First-principles data

Q: What does PBEsol give for CoF8Mg3 (Cmmm) (+2% isotropic strain within the (100) plane)?
A: The mean atomic volume is 11.4 Å^3/atom.

Task: estimate the r2SCAN+D3(BJ) result for ZnSnSeTe (P-6m2).
Answer: mean atomic volume 34.3 Å^3/atom

Task: estimate the PBE result for InGaTe3 (P63/mmc).
Answer: mean atomic volume 33.2 Å^3/atom

Q: What does PBE give for CCa2O6Si (R32) (+2.4% isotropic strain within the (0001) plane)?
A: The mean atomic volume is 13.9 Å^3/atom.

Task: estimate the LDA result for AlGaN2 (Pm).
Answer: mean atomic volume 10.6 Å^3/atom

Q: What does r2SCAN give for LiMgH2 (P4/mmm)?
A: The mean atomic volume is 11.9 Å^3/atom.

Q: What does PBE give for N2TiW (P-6)?
A: The mean atomic volume is 10.6 Å^3/atom.

Experimentally, Al2C2Mg (P-3m1) has a volume of 11.49 Å³/atom (298 K, diffraction).
Task: estimate the PBEsol result for T2-Al2C2Mg.
Answer: mean atomic volume 11.4 Å^3/atom

Q: What does LAK give for Ta2VN3 (P-6) (-0.75% biaxial strain in the (0001) plane)?
A: The mean atomic volume is 10.9 Å^3/atom.

Task: estimate the rev-vdW-DF2 result for SnMoTe4 (P2/m).
Answer: mean atomic volume 28.7 Å^3/atom

Task: estimate the PBEsol result for BiCo4Sb3Zr4 (P-43m).
Answer: mean atomic volume 18.4 Å^3/atom

Task: estimate the optB88-vdW result for Cd2SSe (P4/mmm).
Answer: mean atomic volume 22.6 Å^3/atom

Q: What does PBEsol give for HfO6SnSr2 (I4/m) (-1.5% isotropic strain within the (001) plane)?
A: The mean atomic volume is 13.1 Å^3/atom.

Experiment gives unstrained CsCuO2 (Cmcm) a volume of 21.59 Å³/atom (diffraction).
Task: estimate the PBEsol result for CsCuO2 (Cmcm) (-1.5% isotropic strain within the (001) plane).
Answer: mean atomic volume 20.9 Å^3/atom

Q: What does r2SCAN give for BaO3Ta (Pm-3m) (-2% isotropic strain within the (111) plane)?
A: The mean atomic volume is 13.5 Å^3/atom.

In the lab, unstrained ScAlO3 (Pnma) shows a volume of 9.30 Å³/atom (283 K, diffraction).
Task: estimate the rigid-ion Morse (force field) result for ScAlO3 (scandium aluminate) (C2/m) (-0.75% isotropic strain within the (001) plane).
Answer: mean atomic volume 10.3 Å^3/atom

Task: estimate the PBEsol result for YPtBi (yttrium platinum bismuthide) (F-43m) (-1.5% isotropic strain within the (111) plane).
Answer: mean atomic volume 24.1 Å^3/atom

Q: What does SevenNet-0 (machine-learned potential) give for GeHfO8Si2 (C2)?
A: The mean atomic volume is 19.2 Å^3/atom.

Task: estimate the PBE result for O6RuSnSr2 (P4/mmm).
Answer: mean atomic volume 13.2 Å^3/atom

Q: What does PET-OMAD-S (machine-learned potential) give for B4NbSc (P6/mmm)?
A: The mean atomic volume is 9.3 Å^3/atom.

Q: What does PBEsol give for HfN6Nb2Ti2Zr (P3m1)?
A: The mean atomic volume is 10.5 Å^3/atom.

Q: What does PET-OMAD-S (machine-learned potential) give for C7GeSi6 (R3m) (ε_[11-20] = -0.5%, uniaxial)?
A: The mean atomic volume is 10.5 Å^3/atom.

Task: estimate the optB88-vdW result for CrTaS4 (P-6m2) (at 1 GPa).
Answer: mean atomic volume 17.8 Å^3/atom

Task: estimate the MACE-MPA-0 (machine-learned potential) result for CoMo7 (Cmmm).
Answer: mean atomic volume 15.2 Å^3/atom

Q: What does LDA give for AgBr2Cl2Ga (C2/m)?
A: The mean atomic volume is 23.0 Å^3/atom.

Task: estimate the r2SCAN result for PbSi7 (Amm2).
Answer: mean atomic volume 22.1 Å^3/atom

Task: estimate the PET-OMat-S (machine-learned potential) result for Au2CoCu3 (P2/m) (+1% isotropic strain within the (001) plane).
Answer: mean atomic volume 14.0 Å^3/atom

Q: What does PBE give for Pb2SSe2Sn (Immm) (ε_[100] = +0.75%, uniaxial)?
A: The mean atomic volume is 28.8 Å^3/atom.

Q: What does PBEsol give for AsIrPPb (P3m1)?
A: The mean atomic volume is 23.8 Å^3/atom.

Q: What does PET-OMAD-S+D3(BJ) (machine-learned potential) give for CuPt-ordered GaInSb2 (under an applied pressure of 1 GPa)?
A: The mean atomic volume is 29.8 Å^3/atom.

Measurements on Mo (Im-3m) find a volume of 15.59 Å³/atom (diffraction).
Task: estimate the CHGNet 0.3.0 (machine-learned potential) result for fcc molybdenum.
Answer: mean atomic volume 16.2 Å^3/atom

Q: What does PET-MAD-S 1.6 (machine-learned potential) give for Si3Sn (Fmm2)?
A: The mean atomic volume is 24.8 Å^3/atom.